First-principles data

- Na2CaSnSTe3 (Cm), +3% equibiaxial strain in (100), other strain components zero: r2SCAN meta-GGA E(ε) − E(0) 9.703 meV/atom, mean in-plane normal stress in the tension-positive convention 1.320 GPa
- ordered GaP0.25Sb0.75 (Cm), under biaxial strain of -1.6% in the (001) plane: DFT (PBEsol) mean density of states in a window of roughly ±0.2 eV centred on EF 0.037 states/eV per atom, E(ε) − E(0) 4.614 meV/atom, mean in-plane normal stress in the tension-positive convention -1.803 GPa
- β-PbO2 (P42/mnm): r2SCAN meta-GGA average volume per atom 14.1 Å³/atom; vs observed: volume = 13.87 Å³/atom (diffraction)
- LaZrCo2Sn2 (P-3m1): r2SCAN meta-GGA lowest Γ-point phonon frequency excluding acoustic modes (imaginary reported as negative) 101.9 cm^-1
- RbIn2 (Imma): DFT (PBEsol) lowest Γ-point phonon frequency excluding acoustic modes (imaginary reported as negative) 51.49 cm^-1
- Ti3Zn2Ga (P4/mmm), +1.5% equibiaxial strain in (001), other strain components zero: HSE06 hybrid DFT (remark: without LO-TO splitting) ω_max(Γ) 240 cm^-1
- ZnPb2HgS4 (P-42m): PBEsol+U average volume per atom 27.5 Å³/atom
- HfTa2Al4 (I4/mmm): r2SCAN meta-GGA electron-phonon resistivity at 300 K 42.8 μΩ cm